Computed values

DFT-PBE predicts that VCrO3 (R32) (+2% (0001) biaxial strain) has a calculated band-gap energy of 0.00 eV.
DFT-HSE06 gives Cu2Na2TeO6 (C2/m) a calculated band-gap energy of 3.83 eV.
HSE06@PBE gives Sn2ZrPb3O9 (Pmm2) (+1% (001) biaxial strain) a calculated band-gap energy of 3.04 eV.
DFT-HSE06 gives a 2D sheet of SnZrS4 (at the lattice parameters of ZrSnSe4) a calculated band-gap energy of 1.28 eV.
DFT-PBE predicts that a sheet of MnFeTe2 (+2% uniaxial strain in its plane, at right angles to a shortest lattice vector, other dimensions held) has a calculated band-gap energy of 0.00 eV.
PBE0@PBE gives NbTaLiAgO6 (R3) (-2% uniaxial deformation along [0001]) a calculated band-gap energy of 4.99 eV.
DFT-PBEsol gives ordered W0.5Mo0.5 (Cmmm) (-1% (001) biaxial strain) a calculated band-gap energy of 0.00 eV.
DFT-PBEsol gives InCuGaO4 (R3m) (external pressure of 7.5 GPa) a calculated band-gap energy of 0.00 eV.
DFT-PBEsol predicts that cubic TaAgO3 has a calculated band-gap energy of 1.57 eV.
DFT-PBE predicts that Mg2SSe (F-43m) has a calculated band-gap energy of 2.72 eV.
DFT-PBEsol predicts that a sheet of CaCdCl4 (+1.5% uniaxial strain in its plane, at right angles to a shortest lattice vector) has a calculated band-gap energy of 3.94 eV.
LAK gives SrMgOS (R3m) a calculated band-gap energy of 3.24 eV.
PBE0 predicts that InScN2 (P-4m2) (-1% biaxial strain in the (001) plane) has a calculated band-gap energy of 3.03 eV.
DFT (LDA) gives Y2NP (R-3m) a calculated band-gap energy of 0.00 eV.
PBE+D4 gives buetschliite (CaK2C2O6) (+3% (0001) biaxial strain) a calculated band-gap energy of 4.28 eV.
PW91 predicts that Pb2Pd2Yb (I4/mmm) has a calculated band-gap energy of 0.00 eV.
WC gives TiZrSr2O6 (I4/m) (shear strain of +1.8% between the [100] and [001] directions) a calculated band-gap energy of 2.62 eV.
RPBE+D3 gives a 2D sheet of As2S3 (at the lattice parameters of As2Se3) a calculated band-gap energy of 0.83 eV.
BLYP gives moissanite-6H (SiC) a calculated band-gap energy of 2.33 eV. Measurements on it find a band gap of 3.0 eV (6H, 298 K).
r2SCAN+D3(BJ) predicts that Mg2SbSe2 (P63/mmc) (on the lattice of Mg2SbTe2) has a calculated band-gap energy of 0.00 eV.
DFT-PBEsol predicts that ZnPb2SSe2 (I-4m2) (at the lattice parameters of Cd2ZnSSe2) has a calculated band-gap energy of 0.17 eV.
DFT-PBEsol predicts that stishovite (SiO2) (P42/mnm) has a calculated band-gap energy of 5.03 eV. Measurements on it find an optical gap of 8.75 eV (single crystal, 290 K, optical absorption threshold).
DFT-HSE06 predicts that tetragonal TiPbO3 (P4mm) has a calculated band-gap energy of 2.88 eV.
DFT-PBE predicts that Co2TaZr2Si3 (Cmc21) (+0.8% (001) biaxial strain) has a calculated band-gap energy of 0.00 eV.
HSE06@PBE gives ordered Cd0.5Zn0.5Te (P3m1) a calculated band-gap energy of 1.58 eV.
r2SCAN+D3(BJ) predicts that Bi4S3Te3 (C2/m) (at 3 GPa) has a calculated band-gap energy of 0.00 eV. Measurements on Bi2Te1.5S1.5 (alloy, R-3m) at ambient pressure find a band gap of 0.2 eV (ARPES at 10-80 K).
GW (G₀W₀@PBE) predicts that rocksalt PbS has a calculated band-gap energy of 0.82 eV. When PbS (Fm-3m) is measured, the band gap is 0.42 eV (300 K).
PBE0@PBE predicts that chalcopyrite SnBeAs2 (+0.5% uniaxial deformation along [110]) has a calculated band-gap energy of 1.79 eV.
HSEsol predicts that Hf2ZrSnO8 (Pmm2) has a calculated band-gap energy of 3.98 eV.
DFT-PBE predicts that matlockite-type BaFI (uniaxial ε_[110] = -2.25%, ε_⊥ = 0) has a calculated band-gap energy of 3.97 eV.
PBE0 gives Sc2YN3 (C2/m) (+1% (001) biaxial strain) a calculated band-gap energy of 1.58 eV.
B3LYP gives ZnSc2O4 (Fd-3m) (+2% biaxial strain in the (001) plane) a calculated band-gap energy of 5.12 eV.